DFT results

When beta-Si3N4(0001) surface (4.4 Å slab) is calculated with vdW-DF-C09, the calculated bandgap is 1.19 eV. In the lab, bulk Si3N4 (amorphous) shows a band gap of 5.0 eV (stoichiometric). When the iridium bromide IrBr3 [C2/m] is calculated with HSE06@PBE, the calculated bandgap is 2.71 eV. We ran r2SCAN meta-GGA on the (110) face of W-Mo compound W4Mo [C2/m] (4.2 Å slab) and found that its calculated bandgap is 0.00 eV. When the (010) face of strontium tin sulfide SrSnS3 [Pnma] (3.9 Å slab) is calculated with DFT-LDA, the calculated bandgap is 2.41 eV. We ran HSE06 hybrid DFT on the gallium sulfide GaS [R-3m] and found that its calculated bandgap is 2.33 eV. As measured, GaS (3-layer polytype, R-3m) has a band gap of 2.55 eV (film, room-temperature photoluminescence). We ran HSE06 hybrid DFT on PbSnSSe [R3m] (remark: doubtful: the step to a band edge, which was taken from another method's bands, may not hold here) and found that its calculated bandgap is 0.00 eV. We ran B3LYP on the sodium silver copper iodide NaAg2CuI4 [P-42m] and found that its calculated bandgap is 3.06 eV. We ran HSE06+D4 on the indium gallium arsenide InGaAs2 [P3m1] and found that its calculated bandgap is 0.46 eV. As measured, Ga0.5In0.5As (alloy, F-43m) has a band gap of 0.72 eV (polycrystal, 300 K, direct, n = 5e16 to 2.5e18 cm-3, photoconductivity).